First-principles data

At the GW (G0W0 from PBE) level, ordered Hf0.25Ti0.75O2 (C2/m) shows a calculated band gap of 3.34 eV.

According to GGA-PBEsol, Ba2 O9 Sr1 Ti3 (Cmmm) (under 10 GPa) has a volume of 11.7 Å³ per atom.

According to PET-MAD-S 1.6 (machine-learned potential), LiCuH2 (P4/mmm) has a shear modulus (Hill average) of 48.03 GPa, a Young's modulus (Hill average) of 120.2 GPa, an elastic constant C11 of 151.6 GPa, an elastic constant C12 of 40.60 GPa, an elastic constant C13 of 55.16 GPa and an elastic constant C33 of 122.4 GPa.

According to GGA-PBE, Cd1 Co6 Ge6 (P6/mmm) has an elastic constant C33 of 369.6 GPa, an elastic constant C44 of 35.86 GPa, a Poisson's ratio (Hill average) of 0.317, a longitudinal speed of sound in a polycrystal of 5.327 km/s, a transverse speed of sound in a polycrystal of 2.758 km/s and an elastic Debye temperature of 386.6 K.

At the MACE-MPA-0 (machine-learned potential) level, Cd1 Co2 Mg1 O4 (Pm) shows a shear modulus (Hill average) of 33.99 GPa, a Young's modulus (Hill average) of 92.94 GPa, a Poisson's ratio (Hill average) of 0.367, a longitudinal speed of sound in a polycrystal of 5.706 km/s, a transverse speed of sound in a polycrystal of 2.615 km/s and an elastic Debye temperature of 370.3 K.

At the GGA-PBEsol level, nickel disilicide (NiSi2) (P4/mmm) shows a density of 4.913 g/cm³, a mean distance to the nearest neighbour of 2.361 Å, a lattice constant a of 2.735 Å, a lattice constant c of 5.190 Å and a mean distance from the Ni site to its 8 nearest neighbours of 2.402 Å. Experimentally, NiSi2 (cubic, Fm-3m) has a density of 4.89 g/cm³.

At the EAM (force field) level, Cu1 Zr1 (Cm) ((010)-plane biaxial strain: -1%) (remark: doubtful: it relaxed to a cell whose proportions differ from the given one's by over 8%) shows a volume of 18.0 Å³ per atom.

According to r²SCAN, La2 O6 Pb1 Ti1 (P4/mmm) (remark: doubtful) has a density of states within about 0.2 eV of the Fermi level of 0.473 states/eV per atom.

At the GGA-PBE level, O5 Ti4 (I4/m) (under 3 GPa) shows a volume of 10.1 Å³ per atom.

According to GGA-PBE, NbMnSi (P-62m) has a volume of 13.8 Å³ per atom. In the lab, it shows a volume of 14.07 Å³/atom (diffraction).

According to GGA-PBE, Al3 O6 Sc1 (Pm) has a density of 3.432 g/cm³, a mean distance to the nearest neighbour of 1.844 Å, a lattice constant a of 5.568 Å, a lattice constant b of 3.004 Å, a lattice constant c of 6.607 Å and a β of the conventional cell of 103.7 °.

At the GGA-PBEsol level, In2 N1 Sb1 (R3m) shows a volume of 23.5 Å³ per atom.

According to GGA-PBEsol, CoZrN2Cl (F222) (+3.6% biaxial strain in the (001) plane) has a density of states within about 0.4 eV of the Fermi level of 0.574 states/eV per atom, a largest spin moment on one atom of 1.759 μB and a mean in-plane stress, positive in tension of 4.150 GPa.

According to GGA-PBE, Ba1 O6 Pb1 Sn2 (I-42m) ((001)-plane biaxial strain: -3%) has a lattice constant a of 5.670 Å, a lattice constant c of 8.644 Å, a density of 8.101 g/cm³, a mean distance to the nearest neighbour of 2.198 Å, a shortest distance from O to its first shell of neighbours of 2.045 Å and a longest distance from O to its first shell of neighbours of 2.161 Å.

At the DFT-LDA level, orthorhombic platinum monogermanide (applied [001]–[010] shear of +6.75%) shows a density of states within about 0.2 eV of the Fermi level of 0.278 states/eV per atom, an energy relative to the unstrained cell of 17.71 meV/atom and a shear stress of 5.210 GPa.

According to GGA-PBE, Al2 As6 Ga3 In1 (C2) (applied [001]–[010] shear of +1.8%) has a mean electron mass of 0.04 electron masses.

According to r²SCAN, ordered Zr0.5Ti0.5O2 (Pmmn) (remark: doubtful) has a hole mass (harmonic mean over directions) of 1.225 m_e.

At the MACE-MPA-0 (machine-learned potential) level, Hg1 Se1 Te1 Zn1 (P3m1) shows a volume of 30.2 Å³ per atom.

According to DFT-LDA, a sheet of W2MoS5Se (remark: doubtful) has an electron affinity of 4.12 eV.

At the rVV10 level, Mn2SSe (P4mm) (+0.5% biaxial strain in the (001) plane) shows a largest spin moment on one atom of 3.394 μB, an energy relative to the unstrained cell of 0.222 meV/atom and a mean in-plane stress, positive in tension of 0.336 GPa.

At the GGA-PBEsol level, Cu1 In2 Sn2 (C2/c) shows a lattice constant a of 6.404 Å, a lattice constant b of 11.49 Å, a lattice constant c of 6.220 Å, a density of 7.703 g/cm³, a mean distance to the nearest neighbour of 2.712 Å and a β of the conventional cell of 92.07 °.

According to GGA-PBE, trirutile-type lithium hexafluorotitanate (uniaxial strain ε = -1.5% along [100]) has a static permittivity of 10.6.

According to PET-MAD-S 1.6 (machine-learned potential), O4 Si1 W1 (Pnc2) (remark: without LO-TO splitting) has a top optical phonon of 856 cm⁻¹.

According to GGA-PBE, Ag1 K5 S3 (P-62m) ((0001)-plane biaxial strain: -1.5%) has a calculated band gap of 1.20 eV.